{"formula": "orthorhombic AgCNS", "sg": "Pnnm, no. 58", "case": "+3% equibiaxial strain in (001), other strain components zero", "xc": "r²SCAN", "hole mass (harmonic mean over directions) [m_e]": 0.898, "energy relative to the unstrained cell [meV/atom]": 4.269, "mean in-plane stress, positive in tension [GPa]": 1.151}
{"formula": "Sb₂S₂Se", "sg": "R3̄m, no. 166", "lab value": "Sb2S2Se (alloy, Pnma): band gap = 1.42 eV (film, optical transmission)", "xc": "HSEsol", "computed smallest direct gap [eV]": 0.809}
{"formula": "MgRhCo₂C", "sg": "P4/mmm, no. 123", "xc": "SevenNet-0 (machine-learned potential)", "lowest optical phonon at the zone centre (negative if imaginary) [cm⁻¹]": 102.8}
{"formula": "CdPbO₃", "sg": "R3̄, no. 148", "case": "keeping the CdSnO₃ lattice", "xc": "GW (G0W0 from r2SCAN)", "computed band gap [eV]": 1.14}